Calculated properties

crystal & space group & case & experiment & method & remark & Debye characteristic temperature from elastic data [K] \\
\hline
orthorhombic CdCl₂ & Pnnm, #58 & - & - & DFT-LDA & - & 200.6 \\
tetragonal ordered Si₀.₇₅Sn₀.₂₅ & P4̄m2, #115 & - & - & DFT (PBE) & - & 417.6 \\
NbN & Fm-3m & - & Debye temperature = 363 K (calorimetric, heat capacity) & PET-MAD-S 1.6 (machine-learned potential) & - & 456.6 \\
monoclinic ordered In₀.₈₇₅Al₀.₁₂₅As₀.₇₅Sb₀.₂₅ & Pm, #6 & - & - & PET-OMat-S (machine-learned potential) & - & 228.5 \\
tetragonal Mg₂Ni & I4/mcm, #140 & - & Mg2Ni (P6222): Debye temperature = 420 K (Ni-site Debye temperature only, from gamma-ray scattering, nuclear resonant photon scattering) & DFT-LDA & - & 400.2 \\
orthorhombic Na₂TiO₃ & Immm, #71 & - & - & DFT (PBEsol) & - & 702.5 \\
monoclinic GeSi₁₁ & Cm, #8 & - & - & Tersoff (force field) & - & 546.5 \\
L10 PdZn & P4/mmm, #123 & - & - & DFT (PBEsol) & - & 337.4 \\
orthorhombic InAl₂P₂As & Imm2, #44 & - & - & GFN1-xTB (tight binding) & - & 323.4 \\
orthorhombic ordered AlAs₀.₇₅Sb₀.₂₅ & Pmm2, #25 & - & - & PET-OMat-S (machine-learned potential) & - & 352.0 \\
rock-salt HgS & Fm3̄m, #225 & with the lattice vectors of CdS & unstrained HgS (phase not stated): Debye temperature = 152 K (calorimetric, extrapolated to 0 K) & revPBE & - & 197.0 \\
tetragonal LiInO₂ & P4₁2₁2, #92 & - & - & DFT (PBEsol) & - & 302.4 \\
monoclinic ordered Al₀.₅Ga₀.₅P₀.₆₂₅As₀.₃₇₅ & Cm, #8 & - & - & PET-OMat-S (machine-learned potential) & - & 412.3 \\
monoclinic ordered Sn₀.₅Ge₀.₄Si₀.₁ & Cm, #8 & - & - & GFN1-xTB (tight binding) & - & 227.6 \\
ω-Zr & - & - & Debye temperature = 306.1 K (polycrystal, from elastic constants, from ultrasonic speeds at about 7-11 GPa) & r2SCAN meta-GGA & - & 325.5 \\
R8 Si & - & - & Si (Fd-3m): Debye temperature = 645 K (compiled low-temperature limit) & DFT (PBEsol) & doubtful & 608.4 \\